A freestanding sheet of BSe (two monolayers in the same orientation, selenium above boron) was studied in HISS, where its theoretical band gap equals 3.72 eV. Within SCAN, fergusonite NbLuO₄ is found to have a theoretical band gap of 4.21 eV. Within TM, PtNbSi (Pnma) is found to have a theoretical band gap of 0.00 eV. YSeS (Pmmm) ((1,1) superlattice) was studied in HSEsol, where its theoretical band gap equals 0.93 eV. Within WC, Fe2Co4AlGa (P4/nmm) (2 + 2 superlattice) is found to have a theoretical band gap of 0.00 eV. Within HSE06 hybrid DFT, Cs₄Cd₄P₂BiSb (P4mm) ((2,2) superlattice) (remark: doubtful: differences from other cells or methods may come from unequal k-meshes, smearings or other settings) is found to have a theoretical band gap of 0.37 eV. NiPdGe (P4/nmm) was studied in PBEsol+DMFT, where its theoretical band gap equals 0.00 eV. PbSnBa₂O₆ (P4/mmm) ((1,1) superlattice) was studied in HISS (remark: doubtful), where its theoretical band gap equals 1.30 eV. InNiCoCd (F-43m) was studied in HSE06 hybrid DFT (remark: not the ground state), where its theoretical band gap equals 0.00 eV. Within PBEsol+DMFT, Co4NiAg (Amm2) is found to have a theoretical band gap of 0.00 eV. Within DFT (PBEsol), W₅Mo₅Nb₂ (P2/c) ((2,2) superlattice) is found to have a theoretical band gap of 0.00 eV. PtNiRuV (Pmmm) was studied in DFT (PBEsol), where its theoretical band gap equals 0.00 eV. Within HSE06 hybrid DFT, ZrPd2Ga (P63/mmc) is found to have a theoretical band gap of 0.00 eV. PdTeSe (P-3m1) ((2,2) superlattice) was studied in r2SCAN+D3(BJ)+SOC, where its theoretical band gap equals 0.00 eV. Within GW (G₀W₀@PBEsol), galena (PbS) (Fm-3m) is found to have a theoretical band gap of 0.80 eV. Experimentally, it has a band gap of 0.42 eV (NaCl type). Within HSE06 hybrid DFT, Ni₂IrCoV₂Si₆ (Pm) ((1,1) superlattice) is found to have a theoretical band gap of 0.49 eV. Ga₂Ag₃Cu₃Ca₄ (R-3m) ((1,1) superlattice) was studied in HSE06 hybrid DFT, where its theoretical band gap equals 0.00 eV. InCo₂S₂ (I4/mmm) was studied in r2SCAN meta-GGA, where its theoretical band gap equals 0.00 eV. Within HSE06 hybrid DFT, alpha-GaCuO₂ is found to have a theoretical band gap of 2.42 eV. As measured, it has a band gap of 2.55 eV (powder, optical absorption). Within HSE06 hybrid DFT, Cr₂C (I4/mcm) is found to have a theoretical band gap of 0.00 eV. Within rSCAN, RhRuMoW (P4mm) ((1,1) superlattice) is found to have a theoretical band gap of 0.00 eV. Ir₄Ta₂ScYSb₄ (P2₁) ((2,2) superlattice) was studied in vdW-DF-C09, where its theoretical band gap equals 0.76 eV. CdZnAs₄ (F222) ((1,1) superlattice) was studied in DFT-LDA, where its theoretical band gap equals 0.35 eV. Mn5Fe (Cmmm) was studied in DFT (PBEsol) (remark: doubtful), where its theoretical band gap equals 0.00 eV.